compound; symmetry; theory; volume [Å³/atom]; lab value
BaMn2Te5; P4/nmm, no. 129; r2SCAN+rVV10; 34.4; -
CsGaOF2; Pbcm, no. 57; HSE06; 20.5; -
TaWGe; Ima2, no. 46; r2SCAN; 16.0; -
AgSbTe2; Fd-3m; r2SCAN; 28.4; AgSbTe2 (P4/mmm): volume 27.91 Å³/atom (293 K, diffraction)